crystal  symmetry  case  method  volume [A^3/atom]  observed
In2Ga5PSb6  No. 160  pressurized to 1 GPa  PBEsol  28.5  -
Sr4PdCu3 intermetallic  No. 25  -  r²SCAN  28.1  -
Cu7Ag intermetallic  No. 225  -  r2SCAN+rVV10  12.1  -
platinum thallium fluoride PtTl2F6  No. 164  uniaxial strain ε = -3% along [1-100]  PET-OMat-S (machine-learned potential)  17.8  -
chromium nitride Cr3N2  No. 167  -  MS-PBEl  9.0  -
Pt4CuAl3  P2/m  -  HSE06  14.1  -
C5H3ClN2O2  No. 1  pressurized to 4 GPa  HSE06+D3  9.8  C5H3ClN2O2 (P1) at ambient pressure: volume = 11.50 Å³/atom (100 K, diffraction)
magnesium indium fluoride MgInF5  No. 71  -  SevenNet-l3i5 (machine-learned potential)  14.3  -